Formula	Symmetry	Case	Theory	Remark	Result	measured
WVS3Se	P3m1	-	optB88-vdW	-	electronic density of states near the Fermi level (within about 0.2 eV) 0.346 states/eV per atom; spin polarization near the Fermi level -46.35 %; largest atomic spin magnetic moment 0.698 μ_B	-
InGa$_{2}$AlP$_{4}$	I$\bar{4}$, tetragonal	-	DFT-PBEsol	-	volume 21.4 Å³/atom	-
delafossite CuGaO$_{2}$	R$\bar{3}$m, rhombohedral	-	DFT-PBEsol	-	volume 10.9 Å³/atom	volume = 11.32 Å³/atom (diffraction)
RhCu2CsCl6	R-3, rhombohedral	external pressure of 6 GPa	N12-SX	-	calculated smallest direct gap 2.262 eV	-
VP$_{2}$	C2/m, monoclinic	-	DFT-r2SCAN	-	lowest ω$_{opt}$(Γ) (< 0 if imaginary) 223.8 cm^-1	-
PtNiSi	P3m1	+3.6% uniaxial strain along [1-100], other dimensions held	r²SCAN+SOC	-	electronic density of states near the Fermi level (within about 0.2 eV) 0.394 states/eV per atom; energy difference ΔE with respect to the unstrained lattice 15.56 meV/atom; tension-positive uniaxial stress 9.898 GPa	-
VNi$_{2}$Ag	P4/mmm, tetragonal	-	DFT-PBEsol	doubtful	average v$_{F}$ 2.985 10⁵ m/s	-
Ti3RhMn2	P4/mmm	-	MACE-MPA-0 (machine-learned potential)	-	volume 13.7 Å³/atom	-
Cu3CdZn2S6	P3m1	-	PBEsol+DMFT	-	largest long-lived d-shell local moment in the paramagnetic state 0.011 μ_B; maximum equal-time d-shell moment 0.337 μ_B; QP mass enhancement 1.002	-
EuAg$_{2}$GaGe	I4mm, tetragonal	-	DFT-HSE06	-	volume 21.6 Å³/atom	-
TiRu$_{5}$Al$_{4}$	P4/mmm, tetragonal	-	DFT-r2SCAN	-	density ρ 8.124 g/cm³; mean nearest-neighbour distance 2.595 Å; cell length a 3.008 Å; lattice constant c 14.93 Å; ⟨d$_{NN}$⟩ (Ti site, 14-fold coordination) 2.786 Å	-
Pb$_{2}$HfSe$_{4}$	I4/mmm, tetragonal	-	r²SCAN+SOC	-	volume 29.0 Å³/atom	-
ZrCuSn	P63mc	-	DFT-PBEsol	without LO-TO splitting	maximum zone-center phonon frequency (no LO-TO splitting) 218 cm^-1	-
SnGe$_{5}$Si$_{2}$	Pmm2, orthorhombic	-	HISS	-	calculated energy band gap 0.84 eV	-
VWTi$_{2}$Si$_{4}$	Pmm2, orthorhombic	-	DFT-HSE06	doubtful: it includes the strain energy of another functional's geometry	ΔH$_{f}$ -0.35 eV per atom	-
V8Pd	I4/mmm	at 3 GPa	DFT-r2SCAN	-	electronic density of states near the Fermi level (within about 0.2 eV) 0.988 states/eV per atom	-
SrGe$_{2}$Te$_{3}$	P$\bar{3}$m1, trigonal	-	DFT-HSE06	-	volume 30.2 Å³/atom	-
Ni$_{3}$Sb	Pm$\bar{3}$m, cubic	-	TPSS	-	volume 12.6 Å³/atom	Ni3Sb (Pmmn): volume = 13.02 Å³/atom (diffraction)
ZnPb$_{3}$O$_{4}$	Pmm2, orthorhombic	-	r²SCAN+rVV10	-	lowest ω$_{opt}$(Γ) (< 0 if imaginary) 52.15 cm^-1	-
BaSrBi$_{10}$	C2/m, monoclinic	+2.25% shear strain between [010] and [100]	DFT-PBEsol	-	electronic density of states near the Fermi level (within about 0.4 eV) 0.521 states/eV per atom; energy difference ΔE with respect to the unstrained lattice 0.727 meV/atom; shear stress τ 0.287 GPa	-
CsRbK2I4	P2/m	-	MGGAC	-	calculated energy band gap 5.41 eV	-
CuAlCl$_{4}$	I$\bar{4}$, tetragonal	-	r²SCAN+D4+SOC	doubtful: it relaxed to a cell whose proportions differ from the given one's by over 8%	volume 23.8 Å³/atom	CuAlCl4 (Pna21): volume = 25.06 Å³/atom (293 K, diffraction)
SrNiBr$_{6}$	R$\bar{3}$m, rhombohedral	-	PET-MAD-S 1.6 (machine-learned potential)	-	G$_{H}$ 7.07 GPa; VRH Young's modulus 18.69 GPa; elastic stiffness constant C$_{11}$ 15.62 GPa; elastic stiffness constant C$_{12}$ 11.03 GPa; elastic stiffness constant C$_{13}$ 18.36 GPa; elastic stiffness constant C$_{33}$ 71.45 GPa	-
CaTe	P63/mmc	+1% uniaxial strain along [1-100]	DFT-PBEsol	-	volume 31.8 Å³/atom	unstrained CaTe (Fm-3m): volume = 31.93 Å³/atom (diffraction)